crystal & space group & theory & remark & total magnetic moment per atom [Bohr magnetons per atom] & experimental value \\
\hline
Al$_5$C$_3$N & P6$_3$/mmc, No. 194 & HSE06 & - & 0.00 & - \\
orthorhombic perovskite cupric selenite & - & r²SCAN+U & - & 0.20 & saturation moment per atom = 0.14 μB (powder, magnetometry) \\
KNaLiAs & R3m, No. 160 & r2SCAN & - & 0.00 & - \\
Cu$_3$AsSe$_3$S & Cm, No. 8 & r2SCAN & - & 0.00 & - \\
K$_5$Sr$_2$O$_2$ & I$\bar{4}$2m, No. 121 & r2SCAN & - & 0.00 & - \\
cubic SrVO3 & Pm-3m & PBEsol & the magnetic order is undecided & 0.04 & - \\
Pt$_4$AsS$_7$ & P2/m, No. 10 & r2SCAN & - & 0.00 & - \\
Sc$_2$Tc$_3$Ni & P6$_3$/mmc, No. 194 & r2SCAN & - & 0.08 & - \\